First-principles data

When NiPS3 (C2/m) is measured, the band gap is 1.6 eV. We ran PBE+U on NiPS3 (nickel phosphorus trisulfide) [C2/m] and found that its calculated band gap is 2.05 eV.

When BFe2O12P3 [P63/m] is calculated with vdW-DF3-opt2, the calculated band gap is 1.25 eV.

When BaEu2O5Zn [Pnma] is calculated with DFT (PBE), the calculated band gap is 0.00 eV.

Measurements on SbI3 (R-3) find a band gap of 2.3 eV. We ran HISS on rhombohedral antimony triiodide [R-3] (on the r2SCAN+rVV10 structure) and found that its calculated band gap is 2.80 eV.